First-principles data

At the CHGNet 0.3.0 (machine-learned potential) level, SrFeOTe (Cmcm) (remark: doubtful: it relaxed to a cell whose proportions differ from the given one's by over 8%; without LO-TO splitting) shows a highest zone-center phonon of 442 cm-1.
According to PBEsol, rocksalt BaTe (remark: without LO-TO splitting) has a highest zone-center phonon of 96 cm-1.
According to PBE, a sheet of NbWTe4 (+2% biaxial strain in its plane) (remark: without LO-TO splitting) has a highest zone-center phonon of 247 cm-1.
According to LDA, cubic perovskite RbCaBr3 (remark: without LO-TO splitting) has a highest zone-center phonon of 243 cm-1.
According to PET-OMat-S (machine-learned potential), Sc2CoFeO6 (R3) (remark: without LO-TO splitting) has a highest zone-center phonon of 623 cm-1.
According to PET-OMAD-S (machine-learned potential), Zn4Se3Te (Cm) (remark: without LO-TO splitting) has a highest zone-center phonon of 221 cm-1.
According to MEAM (force field), FeCo3Ni (R3m) (remark: without LO-TO splitting) has a highest zone-center phonon of 281 cm-1.
According to PET-OMAD-S (machine-learned potential), Al2PSb (P-4m2) (+1.2% shear strain between [110] and [001]) (remark: without LO-TO splitting) has a highest zone-center phonon of 386 cm-1.
According to PET-OMAD-S+D3(BJ) (machine-learned potential), YGa2Al2N5 (Cm) (remark: without LO-TO splitting) has a highest zone-center phonon of 730 cm-1.
According to PBE, Mg5ZnSe6 (Cmmm) (remark: without LO-TO splitting) has a highest zone-center phonon of 211 cm-1.
At the PBE level, Al4P3As (Amm2) (remark: without LO-TO splitting) shows a highest zone-center phonon of 418 cm-1.
At the rigid-ion Morse (force field) level, TiO2-II (Pbcn) (-1.5% uniaxial strain along [001]) (remark: without LO-TO splitting) shows a highest zone-center phonon of 856 cm-1. In the lab, unstrained TiO2 (rutile, P42/mnm) shows a highest zone-centre phonon of 826 cm⁻¹ (Raman-active B2g mode).
According to PET-OMAD-S (machine-learned potential), MoP (P-6m2) (-1% biaxial strain in the (10-10) plane) (remark: without LO-TO splitting) has a highest zone-center phonon of 410 cm-1. Experiment gives unstrained MoP (P-6m2) a highest zone-centre phonon of 409 cm⁻¹ (single crystal, Raman at room temperature).
According to MACE-MPA-0 (machine-learned potential), MgZnSn2O6 (Cm) (remark: without LO-TO splitting) has a highest zone-center phonon of 624 cm-1.
According to PBEsol, ZrSiO4 (F-43m) (remark: without LO-TO splitting) has a highest zone-center phonon of 1049 cm-1. Experiment gives ZrSiO4 (zircon, tetragonal, I41/amd) a highest zone-centre phonon of 1008 cm⁻¹ (Raman spectroscopy).
At the SevenNet-l3i5 (machine-learned potential) level, YSbTeSe (R3m) (remark: without LO-TO splitting) shows a highest zone-center phonon of 164 cm-1.
According to optB88-vdW, a two-dimensional crystal of W2TeSe3 (remark: without LO-TO splitting) has a highest zone-center phonon of 283 cm-1.
According to PBE, FeAl (Pm-3m) (+1.6% biaxial strain in the (001) plane, other dimensions held) (remark: without LO-TO splitting) has a highest zone-center phonon of 329 cm-1.
At the PET-OMat-S (machine-learned potential) level, SnPb2SeTe2 (P-3m1) (remark: without LO-TO splitting) shows a highest zone-center phonon of 134 cm-1.
At the Stillinger-Weber (force field) level, Hg3Zn3STe5 (P3m1) (remark: without LO-TO splitting) shows a highest zone-center phonon of 374 cm-1.
According to r2SCAN, LaFeSi (P4/nmm) (-1.5% uniaxial strain along [001]) (remark: without LO-TO splitting) has a highest zone-center phonon of 381 cm-1.
According to MACE-MPA-0 (machine-learned potential), Mg3CdZn2O6 (Cm) (remark: without LO-TO splitting) has a highest zone-center phonon of 573 cm-1.
According to PET-OMat-S (machine-learned potential), rocksalt NbC (-2.4% biaxial strain in the (001) plane, other dimensions held) (remark: without LO-TO splitting) has a highest zone-center phonon of 563 cm-1. In experiments on unstrained NbC (Fm-3m), the zone-centre TO phonon is 17 THz, or 567 cm⁻¹ (zone-centre optical mode, TO and LO not distinguished).
At the PET-OMAD-S (machine-learned potential) level, GeSc2Se2Te2 (I-4m2) (remark: without LO-TO splitting) shows a highest zone-center phonon of 250 cm-1.